DFT results

| compound | symmetry | functional | formation energy per atom [eV per atom] | measured |
|---|---|---|---|---|
| Ni3In | I4/mmm | hybrid DFT (HSE06) | -0.02 | Ni3In (P63/mmc): formation enthalpy -46.93 kJ/mol (298.15 K, experimental value quoted from Schmid) |